Calculated properties

Calculations on the AgAl8 (101) surface (space group I4/mmm) (10.9 Å film) with r²SCAN yield a surface energy of 1.08 J/m². Calculations on a neutral Pd-on-Sn antisite in LaPdSn (space group P31m) (27-atom cell) with TM yield a density of states within about 0.4 eV of the Fermi level of 0.508 states/eV per atom. With LDA, we obtain for ScPd4As2 (space group P42/mnm) a density of states within about 0.4 eV of the Fermi level of 0.587 states/eV per atom. With r²SCAN+SOC, we obtain for CaCuBi2 (space group P4/nmm) (remark: doubtful) a density of states within about 0.4 eV of the Fermi level of 0.409 states/eV per atom. With PBEsol, we obtain for CdIrAlSn (space group Cmc21) a volume of 18.7 Å³ per atom. With GAM, we obtain for Sb_Si in nickel monosilicide (NiSi) (space group Pmmn) (1 in 16) (remark: doubtful: it relaxed to a cell whose proportions differ from the given one's by over 8%) a density of states within about 0.4 eV of the Fermi level of 0.325 states/eV per atom. Calculations on the YWN2 (001) surface (space group Pnma) (15.6 Å film) with r²SCAN yield a mean distance to the nearest neighbour of 2.135 Å, a distance between the film's outermost nuclei of 15.41 Å and a shortest distance between two atoms of 1.902 Å. Measurements on undoped AgHgPS4 (Pc) find a band gap of 2.63 eV (optical band gap). With TASK, we obtain for P_Hg^× in AgHgPS4 (space group Pc) (28-atom cell) a computed widest gap near the Fermi level of 0.853 eV and a computed gap between filled and empty levels of 0.631 eV. With MS0, we obtain for the (110) facet of barium zinc oxide (BaZnO2) (space group Pna21) (9.6 Å film) a computed smallest direct gap of 1.709 eV. With rev-vdW-DF2, we obtain for the ordered W0.75Mo0.25C (11-20) surface (space group P-6m2) (7.2 Å film) (remark: doubtful) a density of states within about 0.2 eV of the Fermi level of 0.388 states/eV per atom. Calculations on V_In^× in Sr5InGe2 (space group Fmmm) (32-atom cell, from the pure elements) with rev-vdW-DF2 (remark: doubtful: it includes the strain energy of another functional's geometry) yield a formation energy of 1.26 eV. Calculations on Li2Ba2ZrS5 (space group C2/m) with r²SCAN+rVV10 yield a hole mass (harmonic mean over directions) of 0.648 m_e. Calculations on a neutral Se vacancy in Y6C3Se2 (space group C2/m) (33-atom cell) with LDA yield a density of states within about 0.4 eV of the Fermi level of 0.492 states/eV per atom. With HSE06, we obtain for Pb_Te (site 1 of 5) in Ga7Te10 (space group R32) (1 in 20) (remark: doubtful: it includes the strain energy of another functional's geometry) a substitution energy of 2.06 eV. With r²SCAN, we obtain for Ba2Pb4HfO8 (space group I4/mmm) a mean electron effective mass of 0.44 electron masses. Calculations on As substituting for Se (site 4 of 4) in Mo3ReSe8 (space group Imm2) (1 in 16) with HSE06+D3(BJ) yield a density of states within about 0.4 eV of the Fermi level of 0.132 states/eV per atom.